Formula  Symmetry  Case  measured  Method  Remark  Result
BiSbSe2Te  C2/m  sheet, 1 layer  bulk BiSbSe2Te (tetradymite solid solution, R-3m): band gap = 0.3 eV (77 K, scanning tunneling spectroscopy)  PBE0@PBE  -  calculated smallest direct gap 2.287 eV
Ti2WSSe5  -  two-dimensional crystal  -  PBE  -  mean distance to the nearest neighbour 2.509 Å; height between the outermost atoms 3.391 Å; lattice constant a 3.398 Å; lattice constant b 17.78 Å; mean distance from Ti to its 6 nearest neighbours 2.558 Å; mean distance from W to its 6 nearest neighbours 2.536 Å
chalcopyrite AgGaS2  I-42d  (110) surface plane, 8.0 Å thick film  bulk AgGaS2 (chalcopyrite, I-42d): band gap = 2.6 eV (direct, approximate)  r2SCAN  -  calculated band gap 2.15 eV
α-Pt2Si  -  -  -  LDA  -  density of states within about 0.2 eV of the Fermi level 0.249 states/eV per atom; mean Fermi velocity 10.59 10⁵ m/s
Bi2Te3  -  Sb substitutional on Te (6-fold site) in a sheet, 1 out of 21  -  optB86b-vdW  doubtful: it includes the strain energy of another functional's geometry  substitution energy 1.33 eV
cubic Sr2ZrPbO6  Fm-3m  -  -  PBE  doubtful: it includes the strain energy of another functional's geometry  energy of formation -2.39 eV/atom
orthorhombic WTi3O8  C222  -  -  revPBE  -  largest spin moment on one atom 0.244 μB
Al5P3Sb2  Cm  -  -  PET-MAD-S 1.6 (machine-learned potential)  -  energy of formation -0.48 eV/atom
α-Ge3N4  -  neutral N self-interstitial, supercell of 28 atoms  -  RPBE  -  net spin moment of the cell 1 μB; largest spin moment on one atom 0.521 μB
cubic Co3Fe  Pm-3m  -  -  PBE  -  density 8.665 g/cm³; mean distance to the nearest neighbour 2.507 Å; lattice constant a 3.546 Å; mean distance from Co to its 12 nearest neighbours 2.507 Å
monoclinic ordered Zr0.5Ti0.5Si  P21/m  (010) surface plane, 3.7 Å thick film  -  rVV10  -  work function 4.16 eV
tetragonal HfSiS  P4/nmm  (100) surface plane, 5.3 Å thick film  -  PBEsol  -  work function 4.46 eV